Calculations on LiCaMoF6 (space group P42nm) with hybrid DFT (HSE06) yield a calculated least direct gap of 5.10 eV.
Calculations on NiMnP2O7 (space group C2) with hybrid DFT (HSE06) yield a calculated least direct gap of 4.78 eV.
With hybrid DFT (HSE06), we obtain for Y6MnGe2S14 (space group P3) a calculated least direct gap of 2.72 eV.
Calculations on ordered Zr0.5Ti0.5O2 (space group I41md) with hybrid DFT (HSE06) yield a calculated least direct gap of 4.10 eV and a calculated band gap with spin-orbit coupling of 3.90 eV. Experimentally, Zr0.5Ti0.5O2 (alloy, Pbcn) has a band gap of 3.65 eV (diffuse reflectance at room temperature).
With r2SCAN+rVV10, we obtain for C14H12BrNO (space group P-1) a calculated least direct gap of 2.01 eV.
Calculations on BaRuZnH6 (space group P312) with hybrid DFT (HSE06) yield a calculated least direct gap of 2.35 eV and a calculated band gap with spin-orbit coupling of 1.98 eV.
With r2SCAN+rVV10, we obtain for Ba3WP4 (space group Pbca) a calculated least direct gap of 1.08 eV and a calculated band gap with spin-orbit coupling of 1.06 eV.
Calculations on LuHO (space group F-43m) with hybrid DFT (HSE06) yield a calculated least direct gap of 5.60 eV and a calculated band gap with spin-orbit coupling of 4.98 eV.
With hybrid DFT (HSE06), we obtain for InCmBr6 (space group C2) a calculated least direct gap of 3.56 eV and a calculated band gap with spin-orbit coupling of 3.41 eV.
Calculations on Ag2CdGeTeSe3 (space group Cm) with hybrid DFT (HSE06) yield a calculated least direct gap of 0.70 eV, a calculated band gap with spin-orbit coupling of 0.62 eV and a calculated least direct gap with spin-orbit coupling of 0.62 eV.
With r2SCAN+U, we obtain for Ag3MnO4 (space group C2/c) a calculated least direct gap of 0.53 eV.
With hybrid DFT (HSE06), we obtain for C4H8N12O6 (space group P21/c) a calculated least direct gap of 3.16 eV and a calculated band gap with spin-orbit coupling of 3.16 eV.
With hybrid DFT (HSE06), we obtain for MnFeCl4 (space group C2/m) a calculated least direct gap of 3.30 eV.
Calculations on KCdBe2F8 (space group C2/m) with DFT (r2SCAN) yield a calculated least direct gap of 1.19 eV.
Calculations on ZnRe2O8 (space group P-3m1) with hybrid DFT (HSE06) yield a calculated least direct gap of 5.65 eV, a calculated band gap with spin-orbit coupling of 5.55 eV and a calculated least direct gap with spin-orbit coupling of 5.62 eV.
With hybrid DFT (HSE06), we obtain for La2Hf2O5S2 (space group I4/mmm) a calculated least direct gap of 3.28 eV, a calculated band gap with spin-orbit coupling of 3.21 eV and a calculated least direct gap with spin-orbit coupling of 3.21 eV.
With hybrid DFT (HSE06), we obtain for Sr4LaO(BO3)3 (space group Cm) a calculated least direct gap of 5.72 eV and a calculated band gap with spin-orbit coupling of 5.72 eV.
With r2SCAN+rVV10, we obtain for C14H10N2O4W (space group C2/c) a calculated least direct gap of 2.10 eV and a calculated band gap with spin-orbit coupling of 2.03 eV.
Calculations on Ca2YWO6 (space group C2/m) with r2SCAN+U yield a calculated least direct gap of 1.63 eV and a calculated band gap with spin-orbit coupling of 1.52 eV.
Calculations on C4H12Cl2CuN20 (space group P4nc) with hybrid DFT (HSE06) yield a calculated least direct gap of 3.75 eV.
Calculations on Cm4TiO4Se4 (space group C2/m) with hybrid DFT (HSE06) yield a calculated least direct gap of 1.32 eV and a calculated band gap with spin-orbit coupling of 1.18 eV.
With hybrid DFT (HSE06), we obtain for RbTaV2O8 (space group Pnma) a calculated least direct gap of 4.34 eV, a calculated band gap with spin-orbit coupling of 4.32 eV and a calculated least direct gap with spin-orbit coupling of 4.33 eV.
With hybrid DFT (HSE06), we obtain for Cs6Mn3Cl14 (space group P3) a calculated least direct gap of 1.25 eV.
With hybrid DFT (HSE06), we obtain for Li4GaBr5 (space group P3m1) a calculated least direct gap of 3.16 eV and a calculated band gap with spin-orbit coupling of 2.85 eV.